Calculated properties

PET-MAD-S 1.6 (machine-learned potential) run on Mo2Co2NiSi4 (P3m1), -1.5% biaxial strain in the (0001) plane finished: volume = 13 Å³ per atom
DFT (PBE) run on orthorhombic ZrHfSi2O8 (C222, No. 21), -1% uniaxial strain along [100] finished: volume = 12 Å³ per atom
DFT (PBE) run on wurtzite MgS finished: volume = 23 Å³ per atom [experiment: MgS (Fm-3m): volume = 17.61 Å³/atom (diffraction)]
DFT (PBEsol) run on GeSi2C2Sn (P3m1), +0.8% uniaxial strain along [11-20] finished: volume = 15 Å³ per atom
DFT (PBEsol) run on rhombohedral LiBrF6 (R-3, No. 148) finished: volume = 15 Å³ per atom
DFT (LDA) run on zinc-blende SiGe (F-43m, No. 216) finished: volume = 21 Å³ per atom
DFT (PBE) run on orthorhombic Nb2ZrHfO8 (Pmm2, No. 25), +2.25% biaxial strain in the (001) plane finished: volume = 11 Å³ per atom
PBE+U run on orthorhombic Fe3YBaO7 (Cmm2, No. 35) finished: volume = 15 Å³ per atom
PET-OMAD-S (machine-learned potential) run on cubic BaSnO3 (Pm-3m) finished: volume = 14 Å³ per atom [experiment: volume = 13.87 Å³/atom (diffraction)]
DFT (PBE) run on trigonal ZrHfN2 (P-3m1, No. 164), P-3m1 order with 12% unlike pairs finished: volume = 12 Å³ per atom
DFT (PBE) run on theta-Al2O3, +2% biaxial strain in the (001) plane finished: volume = 10 Å³ per atom [experiment: unstrained Al2O3 (C2/m): volume = 9.37 Å³/atom (diffraction)]
DFT (PBEsol) run on TiTaRu2 (P4/mmm), -1% uniaxial strain along [001] finished: volume = 15 Å³ per atom